Simulation summary

Compound, Symmetry, lab value, Method, ΔH_f [eV/atom]
SnTa2O6, C2/c, -, r2SCAN, -2.74
rhombohedral Mn₃Rh₃IrSb, R3m, -, r2SCAN+rVV10, -0.50
monoclinic NiMn₂F₆, P2, -, r2SCAN+U, -2.70
MnSe, P63/mmc, "MnSe (cubic, Fm-3m): formation enthalpy = -149 kJ/mol (298 K)", PBE, -0.34
cubic TaNiGa, F4̄3m, -, r2SCAN+rVV10, -0.39
orthorhombic FeNbO₄, Pnc2, -, r2SCAN, -2.38
rhombohedral LaVF₆, R3̄, -, r2SCAN+rVV10, -3.88
trigonal Hf₂Ni₂Sn, P3m1, -, r2SCAN, -0.47
LiC, Immm, "formation enthalpy = -59.4 kJ/mol for Li2C2 (298.15 K, evaluated thermochemical table)", r2SCAN, -0.08
LaUPt4, F-43m, -, PBE, -0.80
trigonal CsTaCl₆, P312, "CsTaCl6 (phase not stated): formation enthalpy = -1410 kJ/mol (single crystal, 298 K)", r2SCAN, -1.80
rhombohedral ScGaS₂, R3̄m, -, r2SCAN, -1.41